Computed values

hexagonal BiSF [P63mc], in the BiSeF lattice by LDA => direction-averaged hole mass m_h (harmonic mean) 0.813 mₑ
Ti2InGe [P4/mmm] by PBEsol (remark: without LO-TO splitting) => highest optical phonon frequency at Γ 280 cm-1
triclinic V9O17 [P-1], biaxial ε_∥ = +1.5%, (001) plane by LDA => magnetic moment 0.42 μ_B/atom
hexagonal CoTiGe [P-62m], +1.6% axial strain along [0001] at fixed cross-section by PBEsol => average DOS within approximately ±0.2 eV of the Fermi level 0.802 states/eV per atom, spin polarisation of the electronic states near the Fermi level 2.74 %, maximum local spin moment 0.059 μB, energy difference ΔE with respect to the unstrained lattice 2.744 meV/atom, σ_uniaxial (tensile > 0) 4.304 GPa
CaK2Se2 [P-3m1], -0.8% biaxial strain in the (10-10) plane by HSE06 => average electron effective mass 0.27 mₑ
tetragonal Co3Cr2 [I4/mmm], 20 GPa by MEAM (force field) => average volume per atom 10.3 Å³/atom
SrPbZnSb2 [Cmc21] by PBEsol => formation energy per atom -0.41 eV atom⁻¹
hexagonal GaMo3C2 [P63/mmc] by HSE03 => average volume per atom 12.2 Å³/atom
orthorhombic ordered Sc2P0.5As0.5Bi [Imma], ordered C2/m structure with 62% unlike-atom pairs by PBEsol => average DOS within approximately ±0.4 eV of the Fermi level 0.272 states/eV per atom, energy relative to the P2/m ordering with 46% unlike pairs 48.85 meV/atom
AgGaS2 [P3m1], -3% uniaxial strain along [11-20] by GW (G0W0@HSE06) => computed direct gap E_g,dir 1.954 eV; vs lab value: unstrained AgGaS2 (I-42d): band gap 2.58 eV
orthorhombic C4H11NO2S [Pmn21] by rev-vdW-DF2 => computed direct gap E_g,dir 6.420 eV
trigonal GaAgP2Se6 [P-31c] by GW (G0W0@HSE06) => computed direct gap E_g,dir 1.885 eV; vs lab value: GaAgP2Se6 (α, orthorhombic, Pbca): band gap 2.6 eV